Computed values

monoclinic BaBiO3 (C2/m, monoclinic)
functional: BLYP
volume: 18 Å³ per atom
measured: volume 16.51 Å³/atom (diffraction)

Rb3NbO4 (I-42m, tetragonal), (100)-plane biaxial strain: +4.5%
functional: r²SCAN
volume: 25 Å³ per atom

Sc3Pd2Hg (P4/mmm, tetragonal)
functional: HSE12s
volume: 19 Å³ per atom

ferroelectric orthorhombic HfO2
functional: GGA-PBEsol
volume: 11 Å³ per atom
measured: HfO2 (P21/c): volume 11.53 Å³/atom (diffraction)

GeAs2O7 (P63/m, hexagonal)
functional: r²SCAN
volume: 14 Å³ per atom

Sn2BiScSe2S3 (Cm, monoclinic), (001)-plane biaxial strain: +2.4%
functional: r²SCAN
volume: 28 Å³ per atom

ordered Mg0.25Zn0.5Hg0.25S (I-4, tetragonal)
functional: GGA-PBEsol
volume: 21 Å³ per atom

TaWCo6 (Pmm2), +1% biaxial strain in the (001) plane
functional: EAM (force field)
volume: 12 Å³ per atom

Mn2Rh3As (P-3m1, trigonal)
functional: TM
volume: 14 Å³ per atom

SnIn2Se2Te2 (I-4m2, tetragonal)
functional: PET-OMat-S (machine-learned potential)
volume: 30 Å³ per atom

Co3Al4 (I4/mmm, tetragonal), (001)-plane biaxial strain: -0.75%
functional: MEAM (force field)
remark: doubtful: it relaxed to a cell whose proportions differ from the given one's by over 8%
volume: 12 Å³ per atom

Ba2LaTaO6 (C2/m), -1% uniaxial strain along [100]
functional: r²SCAN
volume: 16 Å³ per atom

Fe3Al4 (I4/mmm)
functional: r2SCAN+rVV10
volume: 13 Å³ per atom

RuO4 (I-42m, tetragonal)
functional: LDA+U
volume: 13 Å³ per atom

Ru2CoPt4Cu (P4/mmm, tetragonal)
functional: GGA-PBEsol
volume: 14 Å³ per atom

Sn3Bi2Se3Te3 (C2/m), +2% biaxial strain in the (010) plane
functional: GGA-PBEsol
volume: 31 Å³ per atom

Ga3PAs2 (I-4m2, tetragonal)
functional: GGA-PBEsol
volume: 22 Å³ per atom

BeHgZn3Te5 (Imm2)
functional: r²SCAN
volume: 29 Å³ per atom

BaTiF6 (R-3m, rhombohedral)
functional: r²SCAN
volume: 14 Å³ per atom

La5Ga4 (C2/m, monoclinic)
functional: r²SCAN
volume: 29 Å³ per atom

Sr2CaRuO6 (I4/m, tetragonal), (001)-plane biaxial strain: -0.8%
functional: HSE
volume: 13 Å³ per atom

ordered In0.8Al0.2As (Cm, monoclinic), (100)-plane biaxial strain: -0.75%
functional: HSE
volume: 27 Å³ per atom

HfRuGe (Pnma, orthorhombic), (100)-plane biaxial strain: +0.5%
functional: r²SCAN
volume: 17 Å³ per atom

Hf3Se4Te2 (C2/m, monoclinic), pressurized to 2 GPa
functional: r2SCAN+D3(BJ)
volume: 26 Å³ per atom

ordered Hf0.5Zr0.5CoB3 (C2/m, monoclinic)
functional: r²SCAN
volume: 9 Å³ per atom

Ag12AuIn3 (P4/mmm, tetragonal)
functional: r²SCAN
volume: 18 Å³ per atom

1T-SiTe2 (P-3m1, trigonal)
functional: rVV10
volume: 29 Å³ per atom

LiY2RuO6 (C2/m), at 5 GPa
functional: r²SCAN
volume: 11 Å³ per atom

InAl5NAs5 (Pmm2, orthorhombic)
functional: GGA-PBEsol
volume: 21 Å³ per atom

NbPt2SSe5 (P3m1, trigonal)
functional: GFN1-xTB (tight binding)
volume: 18 Å³ per atom

ordered Sn0.5Ge0.5Se0.125S0.125Te0.75 (P-1, triclinic)
functional: PET-MAD-S 1.6 (machine-learned potential)
volume: 28 Å³ per atom

Mg3Ag2P2S (P4/mmm, tetragonal), pressurized to 4 GPa
functional: PET-OMAD-S (machine-learned potential)
volume: 17 Å³ per atom